Simulation summary

Q: What does PET-MAD-S 1.6 (machine-learned potential) give for V4C in #221?
A: The shear modulus (Hill average) is 16.71 GPa, the Young's modulus (Hill average) is 48.77 GPa, the elastic constant C11 is 247.7 GPa, the elastic constant C12 is 173.6 GPa, the elastic constant C44 is 9.16 GPa and the Poisson's ratio (Hill average) is 0.459.

Q: What does PET-OMAD-S (machine-learned potential) give for Hg5ZnTe6 in #157?
A: The shear modulus (Hill average) is 13.47 GPa, the Young's modulus (Hill average) is 36.61 GPa, the elastic constant C11 is 61.20 GPa, the elastic constant C12 is 37.63 GPa, the elastic constant C13 is 28.92 GPa and the elastic constant C33 is 76.28 GPa.

Q: What does Stillinger-Weber (force field) give for ZnCd2Te3 in #119?
A: The shear modulus (Hill average) is 19.80 GPa, the Young's modulus (Hill average) is 51.95 GPa, the elastic constant C11 is 78.57 GPa, the elastic constant C12 is 26.88 GPa, the elastic constant C13 is 34.36 GPa and the elastic constant C33 is 65.44 GPa.

Task: estimate the PBE+D3(BJ) result for elemental selenium in #152.
Answer: shear modulus (Hill average) 18.97 GPa, Young's modulus (Hill average) 46.30 GPa, elastic constant C11 35.70 GPa, elastic constant C12 9.32 GPa and elastic constant C13 26.82 GPa
In experiments on Se (P3121), the shear modulus is 6.46 GPa (gray), the Young's modulus is 24 GPa, the C11 is 18.7 GPa (hexagonal, single crystal, 300 K), the C12 is 6.6 GPa (single crystal) and the C13 is 25.2 GPa (trigonal, single crystal, 298 K).

Task: estimate the PET-MAD-S 1.6 (machine-learned potential) result for Na2TiMoO6 in P4/mmm.
Answer: shear modulus (Hill average) 102.6 GPa, Young's modulus (Hill average) 257.5 GPa, elastic constant C11 394.2 GPa, elastic constant C12 81.33 GPa, elastic constant C13 69.13 GPa and elastic constant C33 352.6 GPa

Task: estimate the PET-OMat-S (machine-learned potential) result for TiNi6Ir2Si3 in #6.
Answer: shear modulus (Hill average) 66.70 GPa, Young's modulus (Hill average) 180.8 GPa, Poisson's ratio (Hill average) 0.355, longitudinal speed of sound in a polycrystal 5.461 km/s, transverse speed of sound in a polycrystal 2.589 km/s and elastic Debye temperature 378.0 K

Task: estimate the PET-OMat-S+D3(BJ) (machine-learned potential) result for Al3Ga3PAs5 in #156 (at the lattice parameters of In3Al3PAs5).
Answer: shear modulus (Hill average) 38.32 GPa, Young's modulus (Hill average) 87.33 GPa, elastic constant C11 97.35 GPa, elastic constant C12 15.88 GPa, elastic constant C13 8.54 GPa and elastic constant C33 102.8 GPa

Task: estimate the PET-OMAD-S (machine-learned potential) result for In2Ga5N2Sb5 in Cm (remark: doubtful: it relaxed to a cell whose proportions differ from the given one's by over 8%).
Answer: shear modulus (Hill average) 19.72 GPa and Young's modulus (Hill average) 53.37 GPa

Q: What does DFT-LDA give for rock-salt GeSe in Fm-3m?
A: The shear modulus (Hill average) is 54.31 GPa, the Young's modulus (Hill average) is 129.5 GPa, the elastic constant C11 is 197.3 GPa, the elastic constant C12 is 6.68 GPa, the elastic constant C44 is 36.58 GPa and the Poisson's ratio (Hill average) is 0.193.

Task: estimate the SevenNet-0 (machine-learned potential) result for Sn2ZnMgO6 in #146.
Answer: shear modulus (Hill average) 51.06 GPa, Young's modulus (Hill average) 136.9 GPa, elastic constant C11 254.8 GPa, elastic constant C12 124.9 GPa, elastic constant C13 89.01 GPa and elastic constant C33 194.2 GPa

Q: What does PET-MAD-S 1.6 (machine-learned potential) give for rock-salt NaF in Fm-3m?
A: The shear modulus (Hill average) is 34.14 GPa, the Young's modulus (Hill average) is 84.47 GPa, the elastic constant C11 is 119.0 GPa, the elastic constant C12 is 20.85 GPa, the elastic constant C44 is 26.69 GPa and the Poisson's ratio (Hill average) is 0.237.
In the lab, it shows a shear modulus of 31.16 GPa (NaCl structure, polycrystal, 298 K, Voigt-Reuss-Hill average of single-crystal constants, from single-crystal elastic constants), a Young's modulus of 76 GPa, a C11 of 97 GPa (cubic, single crystal, 298 K), a C12 of 24.3 GPa (villiaumite, single crystal, 298 K), a C44 of 28.4 GPa (300 K, ultrasonic pulse-echo) and a Poisson's ratio of 0.24.

Task: estimate the MACE-MPA-0 (machine-learned potential) result for Hg2Cd2S3Se in #156.
Answer: shear modulus (Hill average) 13.46 GPa, Young's modulus (Hill average) 36.80 GPa, elastic constant C11 63.58 GPa, elastic constant C12 39.20 GPa, elastic constant C13 32.22 GPa and elastic constant C33 79.56 GPa

Task: estimate the PET-OMAD-S+D3(BJ) (machine-learned potential) result for ordered AlP0.6As0.4 in #119.
Answer: shear modulus (Hill average) 39.02 GPa, Young's modulus (Hill average) 100.8 GPa, elastic constant C11 142.2 GPa, elastic constant C12 37.16 GPa, elastic constant C13 63.94 GPa and elastic constant C33 114.2 GPa

Task: estimate the SevenNet-l3i5+D3(BJ) (machine-learned potential) result for CuCeSiH in #164.
Answer: shear modulus (Hill average) 44.69 GPa, Young's modulus (Hill average) 118.1 GPa, elastic constant C11 196.0 GPa, elastic constant C12 92.23 GPa, elastic constant C13 83.54 GPa and elastic constant C33 119.9 GPa

Task: estimate the PET-OMat-S (machine-learned potential) result for L12 Pd3Sc.
Answer: shear modulus (Hill average) 51.60 GPa, Young's modulus (Hill average) 138.0 GPa, elastic constant C11 177.7 GPa, elastic constant C12 122.8 GPa, elastic constant C44 78.68 GPa and Poisson's ratio (Hill average) 0.337

Task: estimate the PET-OMat-S (machine-learned potential) result for Zn2Cd2S3Se in #156.
Answer: shear modulus (Hill average) 22.20 GPa, Young's modulus (Hill average) 58.69 GPa, elastic constant C11 80.95 GPa, elastic constant C12 40.15 GPa, elastic constant C13 36.72 GPa and elastic constant C33 108.2 GPa

Task: estimate the GFN1-xTB (tight binding) result for SnGeSi4N8 in #6.
Answer: shear modulus (Hill average) 66.70 GPa, Young's modulus (Hill average) 173.8 GPa, Poisson's ratio (Hill average) 0.303, Vickers hardness (empirical estimate) 10.07 GPa and longitudinal speed of sound in a polycrystal 7.474 km/s

Q: What does MACE-MPA-0 (machine-learned potential) give for Ag2KPS4 in #121?
A: The shear modulus (Hill average) is 11.71 GPa, the Young's modulus (Hill average) is 31.46 GPa, the elastic constant C11 is 61.33 GPa, the elastic constant C12 is 37.29 GPa, the elastic constant C13 is 28.19 GPa and the elastic constant C33 is 29.11 GPa.

Task: estimate the MACE-MPA-0+D3(BJ) (machine-learned potential) result for monoclinic TaBiBa2O6.
Answer: shear modulus (Hill average) 41.66 GPa, Young's modulus (Hill average) 113.2 GPa, energy relative to the Fm-3m structure -18.12 meV/atom, Poisson's ratio (Hill average) 0.359, longitudinal speed of sound in a polycrystal 4.903 km/s and transverse speed of sound in a polycrystal 2.299 km/s

Q: What does DFT-LDA give for wurtzite cadmium monoxide?
A: The shear modulus (Hill average) is 15.08 GPa, the Young's modulus (Hill average) is 43.32 GPa, the elastic constant C11 is 152.7 GPa, the elastic constant C12 is 122.4 GPa, the elastic constant C13 is 104.8 GPa and the elastic constant C33 is 107.7 GPa.

Task: estimate the MACE-MPA-0 (machine-learned potential) result for GePb5C5Sn in Cm.
Answer: shear modulus (Hill average) 34.48 GPa, Young's modulus (Hill average) 89.84 GPa, Poisson's ratio (Hill average) 0.303, longitudinal speed of sound in a polycrystal 3.721 km/s, transverse speed of sound in a polycrystal 1.979 km/s and elastic Debye temperature 241.6 K

Task: estimate the PET-OMat-S (machine-learned potential) result for ordered HgS0.8Se0.2 in #119.
Answer: shear modulus (Hill average) 16.56 GPa, Young's modulus (Hill average) 44.46 GPa, elastic constant C11 75.27 GPa, elastic constant C12 24.64 GPa, elastic constant C13 41.21 GPa and elastic constant C33 58.70 GPa

Task: estimate the MACE-MPA-0 (machine-learned potential) result for Zn2SrBaGe2 in #187.
Answer: shear modulus (Hill average) 26.59 GPa, Young's modulus (Hill average) 66.14 GPa, elastic constant C11 91.58 GPa, elastic constant C12 30.15 GPa, elastic constant C13 21.96 GPa and elastic constant C33 63.66 GPa

Q: What does Tersoff (force field) give for ordered Ge0.1Si0.9 in #8?
A: The shear modulus (Hill average) is 52.69 GPa, the Young's modulus (Hill average) is 133.5 GPa, the Poisson's ratio (Hill average) is 0.267, the Vickers hardness (empirical estimate) is 7.956 GPa, the longitudinal speed of sound in a polycrystal is 7.884 km/s and the transverse speed of sound in a polycrystal is 4.446 km/s.